Calculated properties

In2O3 [R-3] / PBEsol (remark: doubtful) / mean electronic dielectric constant ε_∞ 4.837 / n_avg (long-wavelength limit, mean over directions) 2.199 [experiment: In2O3 (bixbyite, Ia-3): electronic permittivity 4.6; In2O3 (cubic, Tl2O3 type, Ia-3): refractive index 2.08 (at 589.3 nm)]
hcp Cd, -1.5% uniaxial strain along [11-20] / LDA / D(E) averaged from about 0.2 eV below to about 0.2 eV above E_F 0.250 states/eV per atom / direction-averaged Drude plasma frequency 8.128 eV / mean ρ_0 × λ over crystal directions 11.52 10⁻¹⁶ Ω m² / uniaxial stress σ (positive in tension) -1.119 GPa
rhombohedral Hf2ZnN [R-3m], -1.2% biaxial strain in the (0001) plane / HSE06 / lowest zone-center optical phonon frequency (negative if imaginary) 117.3 cm-1
tetragonal CSi7 [P-4m2] / GFN1-xTB (tight binding) / D(E) averaged from about 0.2 eV below to about 0.2 eV above E_F 0.041 states/eV per atom
SrS2 [I4/mcm] / PBEsol / atomic volume 23 A^3/atom
TeS2 [P-3m1], +3% biaxial strain in the (0001) plane, other dimensions held / r²SCAN+D3(BJ) / energy relative to the unstrained structure 16.50 meV atom⁻¹ / ⟨σ_∥⟩ (tension positive) 3.474 GPa
KBaHgSb [F-43m] / r2SCAN / a-axis lattice constant 8.319 Å / volumetric mass density 5.755 g cm⁻³ / mean NN distance 3.602 Å
tetragonal CaMgZn2Al [I-4m2] / PET-MAD-S 1.6 (machine-learned potential) / atomic volume 20 A^3/atom
cubic CaLaAuZn [F-43m] / PBEsol / elastic-constant Debye temperature T_D 208.6 K
face-centered cubic Pd / LDA / atomic volume 14 A^3/atom [experiment: volume 14.75 Å³/atom (diffraction)]
tetragonal YCoAl5 [P4/mmm], +1% uniaxial strain along [100] / r2SCAN / calculated energy band gap 0.0 eV
tetragonal CsCd4P2As [P4/mmm] / MACE-MPA-0 (machine-learned potential) / atomic volume 28 A^3/atom
trigonal MgCd3Hg2Te6 [P3m1] / TPSSh / calculated direct gap E_g,dir 0.813 eV
GeSi7 [R3] / r2SCAN (remark: without LO-TO splitting) / highest Γ-point phonon frequency 448 cm-1
monoclinic InGa2P2As [Cm] / PET-OMAD-S (machine-learned potential) / atomic volume 23 A^3/atom
tetragonal AgCuZnSnTe4 [I-4] / PBEsol / shear modulus (VRH average) 18.09 GPa / polycrystalline Young's modulus (Hill) 48.43 GPa / C11 65.26 GPa / C12 42.08 GPa / C13 42.54 GPa / C33 64.71 GPa